Computed values

When TiCo2Al2 (I4/mmm) is calculated with r²SCAN-L, the electronic DOS in a window of about ±0.2 eV centered on the Fermi energy is 0.774 states/eV per atom, the spin polarization near EF is -21.19 % and the maximum atom-resolved spin moment is 1.394 Bohr magnetons.
When VNb2Mn3 (P4/mmm) (constrained to the TaNb2Mn3 lattice) is calculated with DFT (PBEsol), the electronic DOS in a window of about ±0.2 eV centered on the Fermi energy is 0.405 states/eV per atom.
When FeCu2Ga4 (I4/mmm) (-2% biaxial strain in the (100) plane) is calculated with SG4, the electronic DOS in a window of about ±0.2 eV centered on the Fermi energy is 0.484 states/eV per atom, the strain energy per atom is 9.444 meV per atom and the ⟨σ∥⟩ (tension positive) is -5.564 GPa.
We ran DFT (PBEsol) on Ba2Cd3Ag (R-3m) (constrained to the Ba2Mg3Ag lattice) and found that its electronic DOS in a window of about ±0.2 eV centered on the Fermi energy is 0.910 states/eV per atom, its direction-averaged Drude plasma frequency is 3.805 eV, its ωp (basal plane) is 3.883 eV, its bare c-axis plasma frequency ωp,c is 3.644 eV, its directionally averaged resistivity–mean free path product is 14.70 10⁻¹⁶ Ω m² and its bulk resistivity × MFP, basal plane is 14.24 10⁻¹⁶ Ω m².
We ran optB86b-vdW on Ge6SiC (R3m) (uniaxial strain ∥ [0001]: -0.5%) and found that its electronic DOS in a window of about ±0.2 eV centered on the Fermi energy is 0.070 states/eV per atom.
When Co3PtN (Pm-3m) is calculated with r²SCAN+rVV10, the electronic DOS in a window of about ±0.2 eV centered on the Fermi energy is 0.784 states/eV per atom, the spin polarization near EF is -80.82 % and the maximum atom-resolved spin moment is 1.778 Bohr magnetons.
We ran DFT (PBEsol) on GdPt5Al2 (I4/mmm) and found that its electronic DOS in a window of about ±0.2 eV centered on the Fermi energy is 0.227 states/eV per atom, its spin polarization near EF is -3.97 %, its GH is 72.48 GPa, its Young's modulus (Voigt–Reuss–Hill average) is 193.3 GPa, its elastic tensor component C11 is 274.1 GPa and its elastic tensor component C12 is 150.4 GPa.
We ran DFT (PBEsol) on Zn2P (Fm-3m) and found that its electronic DOS in a window of about ±0.2 eV centered on the Fermi energy is 0.533 states/eV per atom, its ⟨vF⟩ is 7.534 10⁵ m/s, its direction-averaged Drude plasma frequency is 7.398 eV and its directionally averaged resistivity–mean free path product is 7.531 10⁻¹⁶ Ω m².
When Ca2YS3 (P-3m1) (+1.5% uniaxial strain along [0001]) is calculated with DFT (PBEsol), the electronic DOS in a window of about ±0.2 eV centered on the Fermi energy is 0.213 states/eV per atom, the strain energy per atom is 1.417 meV per atom and the uniaxial stress (+ tensile, − compressive) is 1.436 GPa.
We ran hybrid DFT (HSE06) on Mo3Au2 (I4/mmm) and found that its electronic DOS in a window of about ±0.2 eV centered on the Fermi energy is 0.479 states/eV per atom.
We ran AM05 on NiZnGe (Pmmm) and found that its electronic DOS in a window of about ±0.2 eV centered on the Fermi energy is 0.463 states/eV per atom and its ⟨vF⟩ is 6.740 10⁵ m/s.
We ran DFT (PBEsol) on MoSi2-type Au2Al and found that its electronic DOS in a window of about ±0.2 eV centered on the Fermi energy is 0.238 states/eV per atom and its ⟨vF⟩ is 11.53 10⁵ m/s.
When CaZrIr2 (P4/mmm) (-1.5% biaxial strain in the (001) plane) is calculated with SOGGA (remark: doubtful), the electronic DOS in a window of about ±0.2 eV centered on the Fermi energy is 0.347 states/eV per atom and the ⟨vF⟩ is 6.527 10⁵ m/s.
We ran vdW-DF2 on VNi (Cmmm) and found that its electronic DOS in a window of about ±0.2 eV centered on the Fermi energy is 1.516 states/eV per atom and its ⟨vF⟩ is 1.985 10⁵ m/s.
We ran SG4 on ZrRuAuZn (Pmmm) and found that its electronic DOS in a window of about ±0.2 eV centered on the Fermi energy is 0.516 states/eV per atom and its ⟨vF⟩ is 4.437 10⁵ m/s.
When ZrTaV2Ge2 (P4mm) is calculated with DFT (LDA), the electronic DOS in a window of about ±0.2 eV centered on the Fermi energy is 0.443 states/eV per atom.
We ran hybrid DFT (HSE06) on Nb2TaVC4 (R-3m) and found that its electronic DOS in a window of about ±0.2 eV centered on the Fermi energy is 0.338 states/eV per atom.
We ran DFT (r2SCAN) on BaPt3Ni2 (P6/mmm) and found that its electronic DOS in a window of about ±0.2 eV centered on the Fermi energy is 0.793 states/eV per atom.
Measurements on ScCo2Sn (Fm-3m) at ambient pressure find an ordered moment of 0.55 μB (for Co, magnetization at 5 K). When Heusler ScCo2Sn (at a pressure of 5 GPa) is calculated with OFR2, the electronic DOS in a window of about ±0.2 eV centered on the Fermi energy is 0.346 states/eV per atom, the ⟨vF⟩ is 4.521 10⁵ m/s, the spin polarization near EF is 76.92 % and the maximum atom-resolved spin moment is 0.693 Bohr magnetons.
We ran OFR2 on LaYAuPd (F-43m) (constrained to the LaYIrPd lattice) and found that its electronic DOS in a window of about ±0.2 eV centered on the Fermi energy is 0.766 states/eV per atom and its ⟨vF⟩ is 4.657 10⁵ m/s.
We ran WC on Cu3Au-type NiPt3 and found that its electronic DOS in a window of about ±0.2 eV centered on the Fermi energy is 1.623 states/eV per atom, its ⟨vF⟩ is 2.904 10⁵ m/s and its maximum atom-resolved spin moment is 0.729 Bohr magnetons.
When IrB (Cmcm) is calculated with WC, the electronic DOS in a window of about ±0.2 eV centered on the Fermi energy is 0.119 states/eV per atom.
We ran DFT (LDA) on CaSrAgGa (F-43m) and found that its electronic DOS in a window of about ±0.2 eV centered on the Fermi energy is 0.714 states/eV per atom and its ⟨vF⟩ is 4.981 10⁵ m/s.
We ran DFT (PBEsol) on ZrNb2CN2 (I4/mmm) and found that its electronic DOS in a window of about ±0.2 eV centered on the Fermi energy is 0.422 states/eV per atom, its GH is 162.6 GPa, its Young's modulus (Voigt–Reuss–Hill average) is 411.8 GPa, its elastic tensor component C11 is 493.6 GPa, its elastic tensor component C12 is 264.9 GPa and its elastic tensor component C13 is 111.3 GPa.